α-NiS (P63/mmc, #194) by AM05 → Ni spin moment 0.00 μ_B [measured: ordered moment = 1.66 μB (for Ni, 4.2 K, neutron powder diffraction)]
cubic NiS2 by HSEsol → Ni spin moment 1.46 μ_B [measured: ordered moment = 1.17 μB (for Ni)]
Ni3S4 (Fd-3m, #227) by r2SCAN+D3 (remark: D3 may have made this false) → Ni spin moment 0.36 μ_B
Ni3TeO6 (R3, #146), on the r2SCAN+U structure by r2SCAN with its own U and V → Ni spin moment 1.76 μ_B [measured: ordered moment = 2.03 μB (for Ni, neutron powder diffraction)]